DFT results

Crystal; Space group; System; Method; Remark; Result; experimental value
LuO3Y; P3m1; under uniaxial strain of +1.6% in the [0001] direction; GW (G0W0 from PBE); doubtful: the result may have an error that comes from the set-up or the analysis; calculated bandgap 4.41 eV; -
MoRuSi; P-62m; -; DFT-LDA; -; calculated bandgap 0.00 eV; -
NiAs-type CuSn; -; uniaxial ε_[0001] = -4.5%, ε⊥ = 0; PET-OMat-S (machine-learned potential); -; lowest zone-center optical phonon frequency (negative if imaginary) 113.5 1/cm; -
GeSi7; Amm2; under uniaxial strain of +0.5% in the [001] direction; GGA-PBEsol; -; "E_strain 0.184 meV atom⁻¹; σ (uniaxial, tension positive) 0.589 GPa"; -
InN8Sc5Y2; Cmmm; shear strain of +2.25% between the [010] and [001] directions; HSE06 hybrid DFT; -; calculated Eg (direct) 1.451 eV; -
CuHf2Ni; Amm2; (001) biaxial strain, ε = +1%; SevenNet-0 (machine-learned potential); -; mean atomic volume 16.9 Å³/atom; -
Cl3Cu4I; P-43m; -; PBE0; doubtful: the pseudopotential, basis or grid may have caused an error; calculated Eg (direct) 2.207 eV; -
CNa4SSr; P-6m2; -; GGA-PBEsol; -; "a-axis length 4.707 Å; c-axis lattice parameter 8.477 Å; ρ_calc 2.283 g/cm^3; mean distance to the closest neighbouring atom 2.703 Å"; -
Y2HgP2Br2; R3m; -; TPSS; doubtful; DOS near EF (about ±0.4 eV) 0.141 states/eV per atom; -
NTaTi; Cmmm; shear strain of +5.4% between the [100] and [001] directions; WC+SOC; -; DOS near EF (about ±0.2 eV) 0.564 states/eV per atom; -
MoO6W; Imma; shear strain of +5.4% between the [010] and [001] directions; r2SCAN meta-GGA; -; "mean distance to the closest neighbouring atom 1.811 Å; smallest first-neighbour distance of molybdenum 1.718 Å; distance from Mo to its farthest first-shell neighbor 1.898 Å"; -
AsIn5N2P2; I-4m2; -; GGA-PBEsol; -; "a-axis length 3.944 Å; c-axis lattice parameter 27.59 Å; ρ_calc 5.719 g/cm^3; mean distance to the closest neighbouring atom 2.357 Å"; -
dhcp Pd; -; -; GGA-PBE; -; mean atomic volume 15.4 Å³/atom; Pd (Fm-3m): volume 14.75 Å³/atom (diffraction)
galena (PbS); Fm-3m; -; GGA-PBE; -; mean atomic volume 27.1 Å³/atom; volume 26.15 Å³/atom (diffraction)
hexagonal BN; -; +1% biaxial strain in (0001), no Poisson relaxation; r2SCAN+rVV10; -; "mean distance to the closest neighbouring atom 1.459 Å; smallest first-neighbour distance of boron 1.459 Å; distance from B to its farthest first-shell neighbor 1.459 Å"; -
Na3NbO8; I-42m; -; DFT-LDA; -; calculated Eg (direct) 2.617 eV; -
Ag2InSn; P3m1; (0001) biaxial strain, ε = +1.6%; DFT-LDA; doubtful; DOS near EF (about ±0.2 eV) 0.375 states/eV per atom; -
O6ScY3; R3; -; MACE-MPA-0 (machine-learned potential); -; mean atomic volume 14.1 Å³/atom; -
AsF6Na; Fm-3m; -; GGA-PBE; -; calculated Eg (direct) 4.376 eV; -
RbGeBrI2; Cm; -; GW (G0W0 from PBE); -; calculated bandgap 1.30 eV; -
F4GeMg; Pmn21; -; rev-vdW-DF2; -; formation energy per atom -2.79 eV/atom; -
S2Ti; -; sheet, same cell size and shape as TiSe2; r2SCAN meta-GGA; -; electron affinity (EA) 5.74 eV; -
LiNaS2; P-6m2; -; TPSS; -; average electron effective mass 0.58 m_e; -
TiO2; P42/nmc; on the lattice of HfO2; PBE+U; without LO-TO splitting; top zone-centre optical mode 557 1/cm; unstrained TiO2 (rutile, P42/mnm): highest zone-centre phonon 826 cm⁻¹ (single crystal, B2g mode)